* indium oxide In2O3 (Cmc21): hybrid DFT (HSE06) cell volume per atom 19.6 Å³/atom; vs experimental value: In2O3 (R-3c): volume = 12.61 Å³/atom (diffraction)
* cesium silver iodide Cs3Ag2I (P4/mmm), under uniaxial strain of +1.5% in the [100] direction: MACE-MPA-0 (machine-learned potential) cell volume per atom 48.0 Å³/atom
* Ag2Te2Se (C2/m), -4.5% biaxial strain parallel to (001), zero out-of-plane strain: hybrid DFT (HSE06) theoretical VBM–CBM gap 0.00 eV
* AlGaMgSe2STe (P1): hybrid DFT (HSE06) theoretical VBM–CBM gap 2.89 eV
* W-Rh-Al compound WRh4Al3 (I4/mmm): DFT (PBEsol) (remark: doubtful: the cell is unstable against strain in DFT) elastic stiffness coefficient c11 327.6 GPa, elastic stiffness coefficient c12 157.8 GPa, elastic stiffness coefficient c13 182.0 GPa, elastic stiffness coefficient c33 346.1 GPa, elastic stiffness coefficient c44 85.13 GPa
* La-Au-Ga-Al compound LaAuGa2Al4 (P4/mmm): MACE-MPA-0 (machine-learned potential) bulk modulus B0 89 GPa
* Ca-La-Au-Pb compound CaLaAu2Pb2 (P-3m1): DFT (PBEsol) wavenumber of the lowest-lying optical phonon at the Brillouin zone centre (negative if imaginary) -32.54 cm-1
* Pt-Ni-Cd compound Pt4NiCd (P4/mmm): DFT (PBEsol) (remark: doubtful) spin polarization around the Fermi energy -21.22 %, magnetocrystalline anisotropy K per atom (K > 0 for an easy axis) -0.020 meV/atom, uniaxial magnetocrystalline anisotropy constant Ku (positive for easy axis) -0.219 MJ/m³
* ZnPtSn (F-43m): DFT (PBEsol) density of electronic states g(E) within roughly 0.2 eV on either side of the Fermi level 0.377 states/eV per atom, average Fermi velocity 10.95 10⁵ m/s, G_VRH 23.83 GPa, Hill-averaged Young's modulus 67.09 GPa, elastic stiffness coefficient c11 145.2 GPa, elastic stiffness coefficient c12 109.4 GPa
* Mn2N (Pnnm): hybrid DFT (HSE06) net spin moment 2.08 μB per atom
* W-Mo-Ru-Co compound WMoRuCo (Pmm2): DFT (PBEsol) cell volume per atom 13.6 Å³/atom
* Ti-Pd-Co compound TiPd2Co (P4/mmm): MACE-MPA-0 (machine-learned potential) bulk modulus B0 186 GPa
* Cs4Pb4I3Cl9 (Pm), +2% biaxial strain in the (100) plane: DFT (r2SCAN) cell volume per atom 38.1 Å³/atom
* V-Fe-Cu compound VFe5Cu2 (I4/mmm): SevenNet-0 (machine-learned potential) formation energy from the elements 0.00 eV per atom
* Nb-Au compound NbAu (P4/mmm): HISS density of electronic states g(E) within roughly 0.2 eV on either side of the Fermi level 0.515 states/eV per atom, average Fermi velocity 7.334 10⁵ m/s
* C4Cl3CoO4Ge (R3): rVV10 cell volume per atom 19.0 Å³/atom
* P4SO6 (P21/c), pressure: 3 GPa: rVV10 (remark: without LO-TO splitting) ω_max(Γ) 902 cm-1
* stannite-type ZnCu2SiTe4, +2.4% biaxial strain parallel to (001), zero out-of-plane strain: hybrid DFT (HSE06) average nearest-neighbor distance 2.603 Å, minimum first-shell coordination distance d_min of Zn 2.743 Å, maximum first-shell bond length around zinc 2.743 Å
* Zn6MgS6Se (R3m), (0001)-plane biaxial strain: -2%: PBEsol+D3 theoretical VBM–CBM gap 1.75 eV
* Ni3PdZr2HfSb4 (Pm), (001)-plane biaxial strain: +1.6%: DFT (r2SCAN) cell volume per atom 19.7 Å³/atom
* Hf3SiC (Cmcm): DFT (r2SCAN) maximum first-shell bond length around hafnium 2.286 Å
* ordered ScSi1.25Ge0.75 (Cm): rMS-RPBEl (remark: doubtful: it includes the strain energy of another functional's geometry) formation energy from the elements -0.49 eV per atom
* PtInSi (P4/nmm), +1.5% uniaxial strain along [110]: MACE-MPA-0 (machine-learned potential) strain energy 0.897 meV/atom, uniaxial stress (tension positive) 1.013 GPa
* Pt-Pd-Cu compound PtPdCu3 (Imm2), keeping the PtPdNi3 lattice: DFT (r2SCAN) density of electronic states g(E) within roughly 0.2 eV on either side of the Fermi level 0.471 states/eV per atom